Simulation summary

With revPBE, we obtain for β-KBiS₂ (P2/m site ordering, fraction of unlike pairs = 50%) a cell volume per atom of 29.0 Å3/atom. Experiment gives KBiS2 (R-3m) a volume of 27.18 Å³/atom (293 K, diffraction).
With revPBE, we obtain for K₂RuCl₃Br₃ (R3m, rhombohedral) (+3% biaxial strain in (0001), no Poisson relaxation) a density of electronic states g(E) within roughly 0.2 eV on either side of the Fermi level of 0.686 states/eV per atom, a spin polarisation near the Fermi level of -100 % and a largest local magnetic moment (spin contribution) of 1.450 μB.
Calculations on Hf₃ZrO₈ (P-4m2, tetragonal) ((001) in-plane biaxial strain of -2.4%) with DFT (PBE) yield a lattice parameter along the a axis of 3.511 angstrom, a lattice parameter c of 10.61 angstrom, a theoretical density of 9.584 g cm⁻³, an average nearest-neighbor distance of 2.043 angstrom, a shortest Hf–X distance (X in the first shell) of 2.040 angstrom and a distance from Hf to its farthest first-shell neighbor of 2.041 angstrom.
With LAK, we obtain for La₂Co₂AlAs (P4mm, tetragonal) ((001) in-plane biaxial strain of +1.5%) a density of electronic states g(E) within roughly 0.2 eV on either side of the Fermi level of 0.678 states/eV per atom, a spin polarisation near the Fermi level of -36.98 % and a largest local magnetic moment (spin contribution) of 1.381 μB.